At the DFT (r2SCAN) level, a neutral Sn vacancy in Mg3Ag3Sn in P63/m (28-atom cell) shows a mean outward displacement of first-shell atoms from the defect site of -0.068 angstrom and a maximum host-atom displacement Δr_max of 0.110 angstrom.
According to PET-OMat-S+D3(BJ) (machine-learned potential), KAuBr3 in C2/m, #12 has an average volume per atom of 31.8 A^3/atom.
At the HSE06+D3(BJ) level, a two-dimensional structure of ordered NiSe0.5S1.5 in P-3m1, #164 (number of layers: 1) (remark: doubtful: it includes the strain energy of another functional's geometry) shows a formation enthalpy of -0.23 eV/atom.
According to DFT (PBEsol), Si_Ge in Mn3Fe2Ge3 in P6_3/mcm, #193 (substitution level 1/12) has a DOS near E_F (about ±0.4 eV) of 0.784 states/eV per atom, a spin polarisation of the electronic states near the Fermi level of -42.66 %, a total magnetization of the cell of 46.58 μ_B and a maximum atom-resolved spin moment of 2.901 μ_B.
At the DFT (r2SCAN) level, a neutral Li interstitial in Cd2Hg3S3Se2 in Imm2 (30-atom cell, from the pure elements) shows an energy of formation of -0.81 eV.
At the hybrid DFT (HSE06) level, WPd3 (100) in Pmmn, #59 (film thickness 4.5 Å) shows a DOS near E_F (about ±0.2 eV) of 0.520 states/eV per atom.
According to DFT (r2SCAN), the (001) surface of TaPt2 in I4/mmm (12.6 Å film) has a DOS near E_F (about ±0.2 eV) of 0.520 states/eV per atom.
At the SOGGA level, V_Ni^{0} (site 1 of 3) in Ru2CoNi3Al6 in P3m1, #156 (36-atom simulation cell, with respect to the elemental phases) (remark: doubtful: it includes the strain energy of another functional's geometry) shows an energy of formation of 1.02 eV.
At the DSH level, As_Cu in chalcopyrite CuBS2 (25% As doping) shows a calculated widest band gap in the vicinity of the Fermi level of 1.129 eV and a calculated energy gap between occupied and unoccupied states of 1.129 eV. In experiments on CuBS2 (I-42d), the optical gap is 3.61 eV (at an unstated temperature, by diffuse reflectance, on a powder).
According to DFT (r2SCAN), Mn_Ni^{0} (site 2 of 2) in MnNi3 in I4/mmm, #139 (simulation box of 32 atoms) (remark: not the ground state; doubtful: the run may have ended in a false, metastable or unconverged electronic or spin state) has a DOS near E_F (about ±0.4 eV) of 0.812 states/eV per atom, a spin polarisation of the electronic states near the Fermi level of -49.19 % and a total magnetization of the cell of 47.17 μ_B.
At the hybrid DFT (HSE06) level, Ta_W (site 1 of 2) in W2Ru5Co in Amm2, #38 (substitution level 1/8) (remark: doubtful: it includes the strain energy of another functional's geometry) shows a substitutional energy of -0.56 eV.
According to DFT (r2SCAN), V_O^{0} (site 3 of 8) in ordered Cd1.5Zn0.5SnO4 in Pm, #6 (simulation box of 28 atoms) has a calculated widest band gap in the vicinity of the Fermi level of 0.425 eV and a calculated energy gap between occupied and unoccupied states of 0.425 eV.
At the hybrid DFT (HSE06) level, LiAgMoO4 (100) in I-4, #82 (film thickness 7.6 Å) shows an EA of 3.59 eV.
At the DFT (PBEsol) level, CaLa2P in R-3m, #166 shows a bulk modulus K of 25 GPa.
At the DFT (r2SCAN) level, LiMnF4 (110) in P2_1/c, #14 (film thickness 8.5 Å) shows a total magnetic moment per atom of 0.67 μB/atom.
According to DFT (PBEsol), RhCoZnAl (110) in F-43m, #216 (film thickness 4.1 Å) has a vacuum work function of 4.66 eV.
At the GAM level, In3Bi3Te2Se4 in P1 shows an average volume per atom of 37.0 A^3/atom.
At the hybrid DFT (HSE06) level, Al_Sc^{0} (site 1 of 2) in ordered Sc0.4Ga0.2Al0.4N in Imm2, #44 (simulation box of 50 atoms) shows a mean outward displacement of first-shell atoms from the defect site of -0.149 angstrom and a maximum host-atom displacement Δr_max of 0.153 angstrom.
At the PBEsol0 level, Hf2TiPtS8 in P2/m, #10 shows a calculated E_g of 2.03 eV.
At the DFT (LDA) level, Se_S^{0} (next to 1 Hf and 2 Pt) in HfPt3S2Se6 in Cm, #8 (24-atom simulation cell, with respect to the elemental phases) (remark: doubtful: it includes the strain energy of another functional's geometry) shows an energy of formation of 0.40 eV.
According to DFT (r2SCAN), V_Sn^{0} (site 2 of 6) in La2Sn5 in P2/m, #10 (simulation box of 28 atoms) has a DOS near E_F (about ±0.4 eV) of 0.509 states/eV per atom.
At the TPSS level, a neutral P interstitial in SrRh2P2 in I4/mmm (25-atom cell, from the pure elements) (remark: doubtful: it includes the strain energy of another functional's geometry) shows an energy of formation of 1.42 eV.
At the DFT (PBEsol) level, 1T-SiTe2 in P-3m1, #164 shows a DOS near E_F (about ±0.4 eV) of 0.452 states/eV per atom.
At the HISS level, S_O (site 2 of 3) in EuAl3B4O12 in R32, #155 (substitution level 1/24) shows a total magnetization of the cell of 12 μ_B and a maximum atom-resolved spin moment of 5.965 μ_B.